1. trigonal Zn3SSe2 (P3m1), neutral selenium vacancy (site 2 of 2), simulation box of 24 atoms: DFT (PBE) computed widest gap in the density of states around EF 1.279 eV, computed energy separation between the highest filled and lowest empty states 1.279 eV
2. monoclinic InAl2GaAsPSb2 (Cm): SevenNet-l3i5 (machine-learned potential) formation enthalpy -0.26 eV/atom
3. pyrite-type PdSe2, tellurium-for-selenium substitution, 1 out of 16: DFT-LDA N(E) within ~0.4 eV of EF 0.565 states/eV per atom
4. monoclinic Ga3Al2As2P3 (Cm): GFN1-xTB (tight binding) K0 65 GPa
5. rhombohedral Si5GeN8 (R-3m): DFT-LDA (remark: doubtful: it includes the strain energy of another functional's geometry) mixing enthalpy with respect to Fd-3m Si3N4 and Fd-3m Ge3N4 42.65 meV atom⁻¹
6. zincblende InSb (F-43m): r²SCAN+rVV10 atomic volume 34.8 Å³/atom; vs lab value: volume 33.98 Å³/atom (diffraction)
7. GdY5 (Amm2), Sc substituting for Gd, 16.7% Sc: DFT (PBEsol) lattice constant a 5.590 Å, unit-cell parameter b 3.582 Å, c-axis lattice parameter 18.60 Å, ⟨d⟩ from the doped site to its 12 NNs 3.495 Å, change in cell volume per atom -0.630 %
8. trigonal WMoS2Te2 (P3m1): rVV10 computed widest gap in the density of states around EF 0.490 eV, computed energy separation between the highest filled and lowest empty states 0.490 eV
9. A-La2O3, neutral lithium at an interstitial site, (0001)-oriented, in-plane biaxial strain of +1%, supercell size 30 atoms: hybrid DFT (HSE06) (remark: doubtful) computed widest gap in the density of states around EF 4.008 eV, total spin magnetic moment of the cell 1 μB; vs lab value: undoped La2O3 (P-3m1): band gap 5.5 eV (optical edge)
10. trigonal InGaS2 (P-3m1), 2D sheet, 3-layer slab: PBE+D3(BJ) electron effective mass m* 0.20 m0
11. TaNbO5 (Cm), (010) surface, 9.6 Å film: DFT (PBE) surface energy σ 0.71 J/m2
12. tetragonal HfZrN2 (P4/mmm): PET-OMAD-S (machine-learned potential) C44 106.2 GPa
13. monoclinic Ge2SSe (P21/m): rVV10 (remark: doubtful) electron effective mass m* 0.26 m0
14. orthorhombic NiGe (0 0 1) surface, 11.5 Å slab: DFT-LDA WF 4.49 eV
15. monoclinic TiMo6 (C2/m): DFT (r2SCAN) N(E) within ~0.2 eV of EF 0.575 states/eV per atom
16. cubic MnZn (1 1 0) surface (Pm-3m), 8.5 Å slab: DFT-LDA (remark: not the ground state) net magnetic moment μ 1.46 μB/atom
17. monoclinic W2Mo2SeSTe6 (Pm): DFT (PBEsol) computed bandgap 0.60 eV
18. C40 CrSi2 (0001) surface, 12.6 Å slab: DFT-LDA (remark: doubtful) WF 4.47 eV; vs lab value: CrSi2 (P6222): work function 3.78 eV
19. trigonal In2AlAs3 (P3m1), silicon-for-arsenic substitution (site 5 of 6), 1 out of 24: DFT (r2SCAN) substitution energy 1.68 eV
20. zincblende ZnS, antimony-for-sulfur substitution, 1 out of 16: DFT (PBEsol) lattice constant a 5.402 Å, ⟨d⟩ from the doped site to its 4 NNs 2.526 Å, change in cell volume per atom 2.442 %
21. rhombohedral SrPtZnGa (11-20) surface (R3m), 6.5 Å slab: DFT (PBEsol) mean nearest-neighbour distance 2.632 Å, distance between the top and bottom atomic planes of the slab 5.156 Å, shortest nearest-neighbor distance 2.472 Å
22. SiSn (P3m1), (11-20) surface, 4.2 Å film, hydrogen-capped: DFT (r2SCAN) VBM depth below vacuum 5.13 eV
23. Zr2PtCu, (110) film, about 9 Å thick, with Au for the outermost Cu: DFT (PBE) computed bandgap 0.00 eV
24. NiAs-type SnCu (10-10) surface (P63/mmc), 14.3 Å slab: DFT (r2SCAN) surface energy σ 0.86 J/m2